Simulation summary

AlInO3 (space group R3c) (-3% uniaxial strain along [11-20]) was studied in MACE-MPA-0 (machine-learned potential), where its lowest optical phonon frequency at Γ (imaginary shown as negative) equals 140.9 cm-1. NaCrSe2 (space group C2/m) (pressurized to 1 GPa) was studied in HSE06 (remark: not the ground state), where its magnetic moment per atom equals 0.00 μ_B/atom. In the lab, NaCrSe2 (R-3m) at ambient pressure shows a saturation moment per atom of 0.75 μB (single crystal, in a saturating field, 2 K, SQUID magnetometry). A sheet of Mo3S4Se2 (+1% biaxial strain in its plane) was studied in PBE (remark: doubtful), where its E_vac − E_VBM equals 5.98 eV. K2RbScCl6 (space group Fm-3m) was studied in PBE, where its E_f equals -2.04 eV/atom. Within MACE-MPA-0 (machine-learned potential), a nanosheet of gallium monoselenide (in-plane εxx = εyy = +1.6%) is found to have a strain energy of 4.371 meV per atom and an avg. in-plane σ2D (tension > 0) of 1.340 N/m. Within PET-OMAD-S (machine-learned potential), YScIn2N4 (space group Pm) ((001) biaxial strain, ε = +1.5%) is found to have a strain energy of 6.464 meV per atom and a mean in-plane stress (negative in compression) of 5.350 GPa. Within WC, AuAg (space group Pm-3m) is found to have a density of states N(E) averaged over approximately EF ± 0.2 eV of 0.294 states/eV per atom. Within LDA, SiGe5N8 (space group Pm) (under biaxial strain of +2.4% in the (001) plane, other dimensions fixed) is found to have a conduction-band effective mass of 0.27 m_0. Y2GeSiO7 (space group Cm) was studied in PBE, where its cell volume per atom equals 13.9 Å³ per atom. Within PBEsol, Na2MgZnAs2 (space group P-4m2) (-2% biaxial strain in the (001) plane) is found to have a cell volume per atom of 20.5 Å³ per atom. BaAuBi (space group P63/mmc) was studied in MACE-MPA-0 (machine-learned potential), where its polycrystalline shear modulus in the Voigt-Reuss-Hill approximation equals 19.35 GPa, its isotropic Young's modulus in the Voigt–Reuss–Hill (VRH) scheme equals 49.23 GPa, its elastic tensor component C11 equals 71.55 GPa, its elastic tensor component C12 equals 30.90 GPa, its elastic tensor component C13 equals 21.61 GPa and its elastic tensor component C33 equals 44.90 GPa. Within PBEsol, Co2Pt5NiSi8 (space group Cm) (+2% [100] uniaxial strain) is found to have a density of states N(E) averaged over approximately EF ± 0.4 eV of 0.265 states/eV per atom, a strain energy of 3.357 meV per atom and a uniaxial tensile stress (negative in compression) of 4.067 GPa. zinc telluride (under biaxial strain of +2% in the (111) plane, other dimensions fixed) was studied in PBE, where its computed electronic band gap equals 0.83 eV. Experiment gives unstrained ZnTe (cubic, F-43m) a band gap of 2.28 eV (300 K, direct). GeSiN2O (space group P21) (+3% biaxial strain in the (100) plane) was studied in PBE, where its longest Si–X distance (X = first-shell neighbor) equals 1.758 Å and its strain perpendicular to the (100) plane equals -1.787 %. CrNb3S6 (space group P6322) (ferromagnetic (0001) sheets with alternating magnetization) was studied in SCAN, where its magnetic moment per atom equals 0.00 μ_B/atom. Measurements on CrNb3S6 (sqrt3 x sqrt3 Cr-intercalated 2H-NbS2, P6322) find a saturation moment per atom of 0.268 μB (single crystal, 2 K, M(H) magnetometry). Within PBEsol, monoclinic indium digermanate ((001) biaxial strain, ε = +1.5%) is found to have an a of 6.758 Å, a b-axis lattice constant of 9.002 Å, a c-axis lattice parameter of 4.895 Å, a density of 5.570 g/cm3, an average nearest-neighbour interatomic distance of 1.827 Å and a smallest first-neighbour distance of germanium of 1.737 Å. As measured, In2Ge2O7 (C2/m) has a = 6.647, b = 8.773, c = 4.918 Å (300 K, X-ray diffraction, on the paper's own axes). Within PBE, potassium iodide (space group P63/mmc) (pressurized to 3 GPa) is found to have a (V − V0)/V0 of -16.81 %. Within PBE, KAgZrS3 (space group Cmcm) is found to have a density of 3.920 g/cm3, an average nearest-neighbour interatomic distance of 2.617 Å, an a of 3.854 Å, a b-axis lattice constant of 14.50 Å, a c-axis lattice parameter of 10.13 Å and a mean distance d_avg of the 4 nearest atoms from the Ag site of 2.487 Å. Cu2ZnZrSe4 (space group I-42m) was studied in r²SCAN, where its density equals 5.385 g/cm3, its average nearest-neighbour interatomic distance equals 2.447 Å, its a equals 5.742 Å, its c-axis lattice parameter equals 11.21 Å and its mean distance d_avg of the 4 nearest atoms from the Zr site equals 2.560 Å. HfTi3N4 (space group Cmmm) ((001) biaxial strain, ε = +2%) was studied in PBEsol, where its longest Hf–X distance (X = first-shell neighbor) equals 2.216 Å and its strain perpendicular to the (001) plane equals -1.274 %. Within PBEsol, LiMgAuSn (space group F-43m) is found to have an E_f of -0.45 eV/atom. Within PBEsol, InGa4As2Sb3 (space group R3m) ((0001) biaxial strain, ε = +2%) is found to have a computed electronic band gap of 0.00 eV. Within PBEsol, PdNiSi2 (space group Pmc21) is found to have a cell volume per atom of 13.2 Å³ per atom. Cd2ZnS2Se (space group Imm2) (-1.2% uniaxial strain along [010]) was studied in PET-MAD-S 1.6+D3(BJ) (machine-learned potential), where its strain energy equals 0.574 meV per atom and its uniaxial tensile stress (negative in compression) equals -0.662 GPa.